Calculated properties

| formula | space group | functional | volume per atom [A^3/atom] | expt. |
|---|---|---|---|---|
| RhBaSi | P4/nmm | r2SCAN+rVV10 | 27.5 | - |
| MoCo2Rh | Cmcm | r²SCAN | 12.5 | - |
| La2Mg4CuAu | Amm2 | r²SCAN | 24.1 | - |
| Ge2SiSe4 | P2_1/c | r2SCAN+rVV10 | 25.8 | - |
| RuPuBa2O6 | Fm-3m | r²SCAN | 14.6 | - |
| YScZn4 | Immm | r²SCAN | 18.6 | - |
| Ta6CN | P-31c | r²SCAN | 14.9 | - |
| C6H14CuN8O10 | P-1 | r2SCAN+rVV10 | 9.0 | - |
| Zn15Ru2Y2 | R-3m | r²SCAN | 15.3 | - |
| La4Mg3Ni2 | P2/m | r²SCAN | 27.1 | - |
| barium sulphate (BaSO4) | P2_1/c | r²SCAN | 15.3 | BaSO4 (Pnma): volume = 14.44 Å³/atom (diffraction) |
| BiHf4AsP2 | P-6m2 | r²SCAN | 19.9 | - |